At the r2SCAN+rVV10 level, YBiIrSe5 (space group P-3m1) shows a mean atomic volume of 25.3 Å3/atom.

At the r2SCAN+rVV10 level, Ba2As (space group #139) shows a mean atomic volume of 40.0 Å3/atom. When Ba2As (I4/mmm) is measured, the volume is 38.07 Å³/atom (diffraction).

According to DFT-r2SCAN, YGe3N5 (space group #33) has a mean atomic volume of 12.5 Å3/atom.

At the DFT-r2SCAN level, ZnAl2Si2 (space group P42/nmc) shows a mean atomic volume of 19.7 Å3/atom.

According to DFT-r2SCAN, Sr2AlIrS5 (space group #63) has a mean atomic volume of 21.6 Å3/atom.

According to DFT-r2SCAN, Nb4Si (space group R-3c) (no spin) has a mean atomic volume of 16.9 Å3/atom.

According to r2SCAN+rVV10, GeSbAsSe5 (space group #62) has a mean atomic volume of 26.5 Å3/atom.

At the DFT-r2SCAN level, Ga2RuO5 (space group #166) shows a mean atomic volume of 11.4 Å3/atom.

According to HSE06+D3, Cu5Se3 (space group P42/mnm) has a mean atomic volume of 16.2 Å3/atom.

According to DFT-r2SCAN, Sc4TcRuCdAl (space group #123) has a mean atomic volume of 18.5 Å3/atom.

At the DFT-r2SCAN level, TiCo3B2 (space group #166) shows a mean atomic volume of 9.4 Å3/atom.

At the DFT-r2SCAN level, Li2BiO2(IO3) (space group #58) shows a mean atomic volume of 14.0 Å3/atom.

At the r2SCAN+rVV10 level, SnNbSe4 (space group P312) shows a mean atomic volume of 25.5 Å3/atom.

At the r2SCAN+rVV10 level, RbBeSb (space group #62) shows a mean atomic volume of 30.9 Å3/atom.

At the r2SCAN+U level, Sc2Ti3IrO12 (space group #150) shows a mean atomic volume of 11.0 Å3/atom.

At the r2SCAN+rVV10 level, CoAu2Te5 (space group #2) shows a mean atomic volume of 26.0 Å3/atom.